{"compound": "germanium", "space_group": "R-3, No. 148", "system": "under 8 GPa pressure", "lab value": "Ge (Fd-3m) at ambient pressure: volume 22.63 Å³/atom (298 K, diffraction)", "method": "rSCAN", "volume per atom [A^3/atom]": 19}
{"compound": "thallium bismuth selenide", "space_group": "R-3m, No. 166", "system": "biaxially strained by +2.4% in the (0001) plane", "method": "PET-OMAD-S (machine-learned potential)", "volume per atom [A^3/atom]": 29}
{"compound": "HfSnO4", "space_group": "Cmmm, No. 65", "system": "biaxially strained by +2.4% in the (001) plane", "method": "CHGNet 0.3.0+D3(BJ) (machine-learned potential)", "minimum optical phonon frequency ω_min at the Γ point (imaginary modes negative) [cm^-1]": 102.1}
{"compound": "K2Br3", "space_group": "R-3c, No. 167", "method": "PBE", "remark": "doubtful: it relaxed to a cell whose proportions differ from the given one's by over 8%", "volume per atom [A^3/atom]": 41}